{"formula": "Co2PdNi(11-20)", "sg": "P-6m2", "case": "slab thickness = 3.8 Å", "xc": "DFT-r2SCAN", "total magnetic moment per atom [μB per atom]": 1.31}
{"formula": "Fe3Co2Pd", "sg": "P4/mmm", "xc": "DFT-HSE06", "total magnetic moment per atom [μB per atom]": 2.26}
{"formula": "Ti3CrRu4(110)", "sg": "P4/mmm", "case": "slab thickness = 4.3 Å", "xc": "DFT-r2SCAN", "remark": "doubtful", "total magnetic moment per atom [μB per atom]": 0.23}
{"formula": "MnFeS3", "sg": "P21/m", "xc": "DFT-r2SCAN", "total magnetic moment per atom [μB per atom]": 1.40}
{"formula": "Fe2Ir(110)", "sg": "C2/m", "case": "slab thickness = 5.3 Å", "xc": "DFT-PBEsol", "total magnetic moment per atom [μB per atom]": 1.88}
{"formula": "Ba2Bi2NiTe2O12", "sg": "R-3", "xc": "N12-SX", "total magnetic moment per atom [μB per atom]": 0.11}
{"formula": "MgMnAu2", "sg": "P4/mmm", "case": "(110) surface, 4.5 Å film", "xc": "DFT-HSE06", "total magnetic moment per atom [μB per atom]": 1.18}
{"formula": "B1 plutonium monoantimonide", "xc": "WC", "total magnetic moment per atom [μB per atom]": 2.51, "measured": "net moment = 0.335 μB/atom (by magnetisation measurements)"}